Formula & Space group & Case & Functional & Volume [Å³/atom] & lab value \\
\hline
tetragonal Ag₆ZnIn₂ intermetallic & P4₂/mnm & - & r²SCAN & 18.0 & - \\
MnVS3 & R-3 & - & r²SCAN & 17.7 & - \\
tetragonal Fe₄Si (iron silicide) & I4/m & ISPIN = 1 & r²SCAN & 10.2 & - \\
NaSc2S3 & P-3m1 & - & r²SCAN & 19.2 & - \\
tetragonal Ta₅Sb₄ (tantalum antimonide) & I4/m & - & r²SCAN & 21.1 & volume = 20.62 Å³/atom (293 K, diffraction) \\
Sr5Cr2N7 & P-1 & - & r²SCAN & 16.2 & - \\
zinc blende magnesium selenide & - & - & HSE & 26.4 & - \\
orthorhombic Nb₂CuSi₂ (niobium copper silicide) & Immm & - & r²SCAN & 14.5 & - \\
orthorhombic Bi₂Al₄O₉ (bismuth aluminum oxide) & Pbam & - & r²SCAN+rVV10 & 11.8 & volume = 11.91 Å³/atom (diffraction) \\
tetragonal YTiPd intermetallic & P4/nmm & - & r²SCAN & 21.8 & - \\
orthorhombic GeSiO₄ & C222₁ & - & r²SCAN & 14.3 & - \\
tetragonal BaCo₂P₂ (barium cobalt phosphide) & I4/mmm & - & r²SCAN+rVV10 & 17.6 & - \\
monoclinic Ca₂Mg₂As₂O & C2/m & - & r²SCAN & 20.1 & - \\
orthorhombic PaSc₂Fe intermetallic & Pnma & - & r²SCAN & 21.6 & - \\
CuBe2GaSe4 & I-42m & - & HSE & 19.5 & - \\
tetragonal Sr₂Zn₇Al intermetallic & P4̄m2 & - & r²SCAN & 20.1 & - \\
orthorhombic Y₃PdO (yttrium palladium oxide) & Cmcm & - & r²SCAN & 20.8 & - \\